How well do first-principles methods describe PdAs2O6 (P-31m)?

Lattice constant c: calculated: DFT (PBEsol) 4.591 Å; DFT (PBE) 4.694 Å; DFT (r2SCAN) 4.652 Å | measured: 4.665 Å (290 K, X-ray powder diffraction)
Néel temperature: calculated: r²SCAN linear response, Monte Carlo 130 K; DFT (r2SCAN) 140 K | measured: 150 K (approximate); 140 K (from susceptibility and heat capacity, on a powder)
Lattice constant a: calculated: DFT (PBE) 4.931 Å; DFT (r2SCAN) 4.854 Å; DFT (PBEsol) 4.881 Å | measured: 4.82 Å (290 K, X-ray powder diffraction); 4.817 Å (5 K, neutron powder diffraction)